First-principles data

crystal, space group, system, functional, result, experiment
barium vanadium nitride Ba₂VN₃, Cmce, -, r2SCAN, crystal elongation from the Wulff construction 1.26; equilibrium crystal shape (ECS) flatness 1.52; percentage of total facet area from the dominant form in the equilibrium morphology 46 %; average surface energy of the equilibrium crystal shape 0.72 J/m^2; formation energy of a 5 nm nanoparticle -1.177 eV/atom; sphericity of the equilibrium crystal shape 0.82, -
BiCuOSe, P4/nmm, -, r2SCAN, mass per unit volume 8.81 g cm⁻³; decomposition energy (negative if stable) -8 meV per atom; E_coh per atom 3.61 eV/atom, "density 8.9 g/cm³ (ZrCuSiAs type, 298 K, theoretical density from lattice parameters)"
Ba-Au-Sn compound BaAuSn, Pnma, (101) facet, r2SCAN, work function φ 2.18 eV, -
cesium barium ruthenium phosphide CsBaRu₄P₄, P4/mmm, -, PBE, magnetic moment per atom 0.00 μ_B/atom, -
Cu2Al2SeS3, Pm, -, HSE06+D3, average volume per atom 18.6 Å3/atom, -
SnIBr, Pnma, -, r2SCAN, magnetic moment per atom 0.00 μ_B/atom, -
SrAl3, Cmcm, -, r2SCAN, magnetic moment per atom 0.00 μ_B/atom, -
lithium palladium chloride Li₂PdCl₆, P-31m, (0001) facet, band alignment in G0W0 (on r²SCAN's bands), quasiparticle ionisation energy (IE) from G_0W_0 9.39 eV; G0W0 electron affinity 5.58 eV, -
"Si: the Si(001) surface with 1 As, 2 B and 1 H added, structure b623df", -, -, r2SCAN, energy relative to the starting structure -4.99 eV, -
ruthenium gallium germanide Ru₂GaGe, Fm-3m, -, r2SCAN, average volume per atom 13.5 Å3/atom, -
rhombohedral YOF, R-3m, -, r2SCAN, E_f -4.21 eV/atom, "formation enthalpy -1235 kJ/mol (powder, 298 K, oxide melt drop solution calorimetry)"
rock salt ScO, -, (210) facet, PBE, specific surface energy 1.23 J/m^2, -
(111) face of diamond strained by −1.2% with two-thirds of its sites occupied by fluorine and one-third by hydrogen, -, -, LDA, energy of grafting 0.632 eV per site; ionization potential 6.67 eV; electron affinity 2.52 eV, -
lithium aluminum sulfide LiAlS₂, Pna2₁, -, r2SCAN, magnetic moment per atom 0.00 μ_B/atom, -
cesium lead fluoride Cs₃Pb₂F₁₁, I4/mmm, -, HSE06, "calculated smallest direct band-gap energy E_g,dir 5.27 eV", -
SrSiP₂, I-42d, -, r2SCAN, magnetic moment per atom 0.00 μ_B/atom, -
tungsten molybdenum oxide WMoO₆, P2₁, (102) facet, r²SCAN+rVV10, ionization potential (semilocal DFT) 9.01 eV; electron affinity χ from a semilocal functional 6.76 eV, -
K₂CdSiO₄, P2₁, -, r2SCAN, mass per unit volume 3.76 g cm⁻³; decomposition energy (negative if stable) -4 meV per atom; E_coh per atom 4.57 eV/atom, -
silver vanadium sulfide Ag₃VS₄, Pmn2₁, -, DD-r²SCANH with spin-orbit coupling, excess of the smallest direct bandgap over the fundamental bandgap at the DD-r2SCANH level 0.29 eV, -
silver platinum fluoride Ag₂PtF₆, P-3, -, "r²SCAN, with faces that a learned potential relaxed and DFT didn't", formation energy of a 5 nm nanoparticle from MLIP-relaxed slabs (no DFT relaxation) -1.422 eV/atom, -
Ba-Pr-Ni compound BaPr₃Ni₄, P2₁/m, -, r2SCAN, E_f -0.14 eV/atom, -
strontium lanthanum copper oxide Sr₅La₇Cu₁₂O₃₆, C2, -, r2SCAN, average volume per atom 11.3 Å3/atom, -
Y-Np-Mg-Ni compound YNpMg₂Ni₈, R3m, -, r2SCAN, magnetic moment per atom 0.20 μ_B/atom, -
Ce-Zr-Ni compound CeZrNi₂, Pmmn, -, r2SCAN, E_f -0.34 eV/atom, -